mBJ predicts that ordered ZnGa0.5Al1.5O4 (space group R-3m) (remark: doubtful) has a hole mass (harmonic mean over directions) of 1.473 m_e.
DFT (PBEsol) gives a two-dimensional structure of ordered InTe0.5Se0.5 a hole mass (harmonic mean over directions) of 0.848 m_e.
WC predicts that ordered CsTa0.5Nb0.5O3 (space group Pmm2) ((001) biaxial strain, ε_∥ = -3.6%, ε_⊥ = 0) (remark: doubtful) has a hole mass (harmonic mean over directions) of 1.488 m_e.
r2SCAN meta-GGA gives Cd2ZnSe3 (space group I-4m2) a hole mass (harmonic mean over directions) of 0.247 m_e.
mBJ predicts that Sc2CH2 (space group I-4m2) has a hole mass (harmonic mean over directions) of 0.647 m_e.
revTPSS predicts that Y3TaO7 (space group C222_1) (+3% equibiaxial strain in (001)) has a hole mass (harmonic mean over directions) of 1.808 m_e.
DFT (PBEsol) predicts that Bi2FeAlO6 (space group R3) (remark: not the ground state; doubtful) has a hole mass (harmonic mean over directions) of 4.629 m_e.
DFT (PBE) predicts that NaLiAl2O4 (space group Pc) has a hole mass (harmonic mean over directions) of 2.962 m_e.
LAK predicts that Cd2BiTaO6 (space group R-3) (-3% equibiaxial strain in (0001)) (remark: doubtful) has a hole mass (harmonic mean over directions) of 0.685 m_e.
r2SCAN meta-GGA gives ordered W0.5Mo0.5SSe (space group Pm) (-1% equibiaxial strain in (001)) a hole mass (harmonic mean over directions) of 0.837 m_e.
DFT (PBE) predicts that ZrSiC2 (space group P63mc) has a hole mass (harmonic mean over directions) of 0.230 m_e.
DFT (PBEsol) predicts that h-tungsten trioxide (space group P6/mmm) (at 6 GPa) (remark: doubtful) has a hole mass (harmonic mean over directions) of 1.821 m_e.
r²SCAN+D3(BJ) predicts that 2H-tungsten disulfide has a hole mass (harmonic mean over directions) of 0.643 m_e. Experiment gives WS2 (single layer, P63/mmc) a hole mass of 0.4 m_e (monolayer, film, 110 K, ARPES).
r2SCAN meta-GGA predicts that hexagonal gadolinium oxide (space group P-3m1) (+1% equibiaxial strain in (0001)) has a hole mass (harmonic mean over directions) of 1.014 m_e, a largest spin moment on one atom of 6.752 μB, an energy relative to the unstrained cell of 2.201 meV/atom and a mean in-plane stress, positive in tension of 2.674 GPa.
DFT (PBEsol) gives KBiHf2O6 (space group Pmm2) (+1.5% uniaxial strain parallel to [100]) (remark: doubtful) a hole mass (harmonic mean over directions) of 1.681 m_e.
rev-vdW-DF2 gives orthorhombic germanium monosulfide (space group Pnma) (-2.4% equibiaxial strain in (100)) a hole mass (harmonic mean over directions) of 0.319 m_e, an energy relative to the unstrained cell of 9.096 meV/atom and a mean in-plane stress, positive in tension of -2.937 GPa. Measurements on unstrained GeS (orthorhombic layered, Pnma) find a hole mass of 2.44 m_e (along c, 77 K, ARPES).
r2SCAN meta-GGA gives ordered AlP0.5As0.5 (space group Cm) a hole mass (harmonic mean over directions) of 0.318 m_e.
DFT (PBE) predicts that ordered Ga0.25Al0.75As (space group Cm) (under +1.5% shear between [001] and [010]) has a hole mass (harmonic mean over directions) of 0.238 m_e.
PBE+D3(BJ) gives a two-dimensional structure of ordered Ge0.5Sn0.5I2 (remark: doubtful) a hole mass (harmonic mean over directions) of 1.196 m_e.
BLYP gives GeZrO4 (space group P-4m2) (remark: doubtful) a hole mass (harmonic mean over directions) of 1.690 m_e.
DFT-LDA predicts that KMgLaTeO6 (space group F-43m) (remark: doubtful) has a hole mass (harmonic mean over directions) of 1.231 m_e.
r2SCAN meta-GGA predicts that lanthanum aluminate (LaAlO3) (space group Imma) (+2.4% equibiaxial strain in (001)) (remark: doubtful) has a hole mass (harmonic mean over directions) of 1.655 m_e.
DFT (PBE) predicts that CsPbCl2Br perovskite (space group P4/mmm) (-3% uniaxial strain parallel to [100]) has a hole mass (harmonic mean over directions) of 0.180 m_e, an energy relative to the unstrained cell of 5.960 meV/atom and a uniaxial stress, positive in tension of -1.668 GPa.
DFT (PBE) gives Ba3CdNb2O9 (space group P-3m1) (remark: doubtful) a hole mass (harmonic mean over directions) of 1.192 m_e.